Computed values

Ti3Ni3GeSi2 (P-62m), (10-10) surface, 21.0 Å film by HSEsol → work function Φ 3.59 eV
trigonal V3Mo5N8 (P-3m1), neutral Mo vacancy defect (Va_Mo) (site 2 of 3), vs. pure elements, 32 atoms/cell by GAM (remark: doubtful: it includes the strain energy of another functional's geometry) → E_form 0.09 eV
hexagonal GaTe (P63/mmc), Rh substituting for Te, 1 in 16 by r2SCAN+D3(BJ) → substitution energy 2.49 eV
trigonal Ca6Sb5P (P31m) by r²SCAN → calculated density 3.899 g/cc, average distance from each atom to its closest neighbor 2.986 Å, a 8.320 Å, c 6.254 Å, mean shortest distance from P to any other atom 2.649 Å, mean shortest distance from Sb to any other atom 2.920 Å
tetragonal Co3GaAl2 (P4/mmm), (110) surface plane, 6.0 Å thick layer by r²SCAN → work function Φ 4.89 eV
monoclinic gallium(III) sulfide (Cc), Hg-on-Ga substitution (Hg_Ga) (site 1 of 2), substituted fraction x = 1/16 by LDA (remark: doubtful: the moment doesn't fit the electron count, so bands are partly filled on this k-mesh) → calculated largest gap near EF 1.613 eV, calculated highest occupied to lowest unoccupied eigenvalue gap 0.000 eV; vs observed: undoped Ga2S3 (monoclinic, Cc): band gap 3.05 eV (single crystal, 300 K, thermoreflectance)
trigonal Ag5Cu (P-3m1), Mn-on-Cu substitution (Mn_Cu), substituted fraction x = 1/4 by r2SCAN+rVV10 (remark: doubtful) → substitution energy -0.31 eV
monoclinic Ca6S5 (C2/m), (010) surface plane, 6.0 Å thick layer by PBEsol → calculated band gap 0.89 eV
tetragonal SrRh2SiGe (P4/nmm), (110) surface plane, 4.2 Å thick layer by optB86b-vdW → work function Φ 3.77 eV
orthorhombic Ti5NbRu6 (Immm), (001) surface plane, 13.0 Å thick layer by r²SCAN → average distance from each atom to its closest neighbor 2.605 Å, height difference between the highest and lowest nuclei in the film 11.07 Å, shortest interatomic distance d_min 2.512 Å
VTaCSi (P-3m1), neutral Ta vacancy, 32-atom cell by r²SCAN → average DOS within approximately ±0.4 eV of the Fermi level 0.414 states/eV per atom
monoclinic MgPb4Se5 (C2/m) by PBEsol → hole eff. mass (directional harmonic avg.) 0.158 m0, shear modulus (VRH average) 28.39 GPa, Hill Young's modulus EH 72.37 GPa, Voigt-Reuss-Hill Poisson ratio ν_VRH 0.275, longitudinal wave speed cL in a polycrystal 3.439 km s⁻¹
monoclinic TlCuBiCl6 (C2), (100) surface plane, 3.5 Å thick layer by r²SCAN → electron affinity (EA) 5.69 eV
Cu2SnCl6 (R3), sheet, 4 layers by rVV10 (remark: doubtful) → electron affinity (EA) 5.82 eV
monoclinic Ba3Sc2Bi4 (C2/m), (010) surface plane, 9.9 Å thick layer by HSE06 → calculated band gap 0.84 eV
tetragonal Ta2Ru3Co3 (P-4m2), Zr-on-Ta substitution (Zr_Ta) (next to 8 Co and 4 Ru), substituted fraction x = 1/8 by HSE06 (remark: doubtful: it includes the strain energy of another functional's geometry) → substitution energy 0.40 eV
monoclinic Lu2ScAlO6 (C2/m), neutral Lu vacancy defect (v_Lu), 40 atoms per supercell by PBEsol → net magnetic moment of the simulation cell (spin only) 2.938 Bohr magnetons, maximum local spin moment 0.556 Bohr magnetons
Si4C (R-3m), (11-20) surface, 7.0 Å film by r²SCAN → calculated band gap 0.00 eV; vs observed: Si0.8C0.2 (alloy, amorphous): band gap 2.0 eV (film, plasma-deposited from SiH4 and C2H4)
rhombohedral lutetium(III) telluride (R-3), (11-20) surface plane, 3.7 Å thick layer by PBEsol → valence band maximum below the vacuum level 4.91 eV
tetragonal Na2H4AlO4Cl (P4/nmm), neutral Al on the Na site (Al_Na), vs. pure elements, 48 atoms/cell by PET-OMat-S (machine-learned potential) (remark: doubtful: the cell's symmetry or starting geometry may have kept it from a lower structure) → E_form 2.57 eV
tetragonal RuNi2Al3 (P4/mmm), (101) surface plane, 5.6 Å thick layer by rMS-RPBEl (remark: doubtful: it includes the strain energy of another functional's geometry) → E_surf 2.58 J/m2
hexagonal NbIrCo (P63/mmc), (10-10) surface plane, 10.9 Å thick layer by MS-PBEl → average DOS within approximately ±0.2 eV of the Fermi level 0.707 states/eV per atom
orthorhombic titanium aluminide (Pmma), (010) surface plane, 9.7 Å thick layer by HSE06 (remark: doubtful: it includes the strain energy of another functional's geometry) → E_surf 1.66 J/m2
monoclinic Ni6AlTe2 (Cm), neutral Al self-interstitial (Al_i), vs. pure elements, 36 atoms/cell by N12 (remark: doubtful: it includes the strain energy of another functional's geometry) → E_form -0.16 eV